Simulation summary

r²SCAN run on Mo1 Rh2 W1 (Pmm2) finished: formation energy = -0.17 eV per atom
HSE06 run on Al1 B4 N5 (I-4m2), at a pressure of 7.5 GPa finished: calculated smallest direct gap = 5.115 eV
r2SCAN+D3(BJ) run on Ba1 O6 S1 Se1 (R3), +1.6% equibiaxial strain in (0001) (remark: without LO-TO splitting) finished: highest zone-center phonon = 1251 cm⁻¹
HSE06 run on magnesium indium sulfide (P-42m), same cell size and shape as MgIn2Se4 (remark: without LO-TO splitting) finished: highest zone-center phonon = 301 cm⁻¹
r2SCAN+SOC run on Ba1 Cu1 Ga1 Pd1 (R3m), +3% equibiaxial strain in (0001) finished: volume = 24.4 Å³ per atom
HSE06 run on calcium thioaluminate (I422) finished: calculated smallest direct gap = 4.829 eV; vs observed: CaAl2S4 (Fddd): optical gap = 4.83 eV (at 13 K, by optical absorption, on a single crystal)
HSE06 run on Cs1 Rb1 Se1 (P4_2/mmc) finished: formation energy = -1.16 eV per atom
PBEsol+D3(BJ) run on Ag2InGaSe2Te2 (C2), +3% biaxial strain in the (001) plane (remark: doubtful: the gap is so narrow that the bands may be crossed or inverted) finished: calculated smallest direct gap = 0.090 eV
HSE06 run on Be1 Se1 Te1 Zn1 (Pmc2_1) finished: calculated band gap = 2.53 eV
optB88-vdW run on Al5 As5 Bi2 Ga2 (R3m) (remark: doubtful: it includes the strain energy of another functional's geometry) finished: formation energy = -0.33 eV per atom
r²SCAN run on zirconium disulfide (P6_3mc), +3% strain along the [11-20] axis, no transverse cell relaxation finished: calculated band gap = 1.46 eV; vs observed: unstrained ZrS2 (P-3m1): band gap = 1.7 eV
PBEsol on HSE06 bands+SOC run on Ge1 Si7 (P-43m), uniaxial strain ε = -1.2% along [111] (remark: doubtful) finished: electron mobility at 300 K (mean over directions) = 1945 cm²/(V s), electron mobility at 300 K (along the stress) = 1115 cm²/(V s), electron mobility at 300 K (across the stress, on average) = 2361 cm²/(V s), hole mobility at 300 K (mean over directions) = 1719 cm²/(V s), hole mobility at 300 K (along the stress) = 3856 cm²/(V s), hole mobility at 300 K (across the stress, on average) = 650.4 cm²/(V s)